| Crystal | Symmetry | observed | Theory | Result |
|---|---|---|---|---|
| Zn2CoFeZr8 | I4/mmm | - | PBEsol | C13 94.85 GPa; C33 146.6 GPa; C44 52.31 GPa; largest local magnetic moment (spin contribution) 0.844 μB; VRH Poisson's ratio 0.330; polycrystalline P-wave velocity 4.956 km/s |
| Ni2BeSi | P4/mmm | - | PBEsol | C13 176.0 GPa; C33 287.7 GPa; C44 128.2 GPa; VRH Poisson's ratio 0.355 |
| NbMn8Co3 | P3m1 | - | PBEsol | C13 186.1 GPa; C33 409.1 GPa; C44 102.0 GPa; largest local magnetic moment (spin contribution) 1.329 μB; VRH Poisson's ratio 0.319; polycrystalline P-wave velocity 6.835 km/s |
| SrLi2Se2 | P-3m1 | - | PBEsol | C13 23.74 GPa; C33 77.40 GPa; C44 29.80 GPa; VRH Poisson's ratio 0.219; polycrystalline P-wave velocity 4.455 km/s; polycrystalline transverse sound velocity 2.672 km/s |
| IrLiSi2O6 | R3 | - | HSE06 | C13 127.7 GPa; C33 390.9 GPa; C44 90.09 GPa; VRH Poisson's ratio 0.304; polycrystalline P-wave velocity 7.347 km/s; polycrystalline transverse sound velocity 3.897 km/s |
| Y2GaAl | P4/mmm | - | PBEsol | C13 61.01 GPa; C33 88.57 GPa; C44 62.86 GPa; VRH Poisson's ratio 0.285; polycrystalline P-wave velocity 4.795 km/s; polycrystalline transverse sound velocity 2.630 km/s |
| AlGa2InP4 | I-4 | - | r2SCAN | C13 61.05 GPa; C33 127.6 GPa; C44 63.70 GPa; VRH Poisson's ratio 0.253; Vickers hardness predicted by an empirical model 7.496 GPa; polycrystalline P-wave velocity 6.198 km/s |
| Ru2CuAl | P4/mmm | - | PBEsol | C13 194.6 GPa; C33 306.9 GPa; C44 173.4 GPa; VRH Poisson's ratio 0.295; polycrystalline P-wave velocity 6.322 km/s; polycrystalline transverse sound velocity 3.406 km/s |
| platinum silicide | P63/mmc | - | r2SCAN | C13 119.9 GPa; C33 453.9 GPa; C44 73.21 GPa; VRH Poisson's ratio 0.359; polycrystalline P-wave velocity 4.897 km/s; polycrystalline transverse sound velocity 2.299 km/s |
| Co2BeSi | P4/mmm | - | r2SCAN | C13 154.3 GPa; C33 409.8 GPa; C44 164.8 GPa; VRH Poisson's ratio 0.257; polycrystalline P-wave velocity 7.857 km/s; polycrystalline transverse sound velocity 4.493 km/s |
| Fe3Ta2Ti | P4/mmm | - | LDA | C13 196.6 GPa; C33 359.7 GPa; C44 68.45 GPa; largest local magnetic moment (spin contribution) 0.877 μB; magnetocrystalline anisotropy energy E_MCA (positive favors an easy axis) -0.008 meV/atom; MAE density (easy axis if positive) -0.102 MJ/m³ |
| CO2 | R-3m | CO2 (Pa-3): Poisson's ratio 0.26 (80 K) | HSE06+D3 | C13 -0.01 GPa; C33 14.95 GPa; C44 2.42 GPa; VRH Poisson's ratio 0.243 |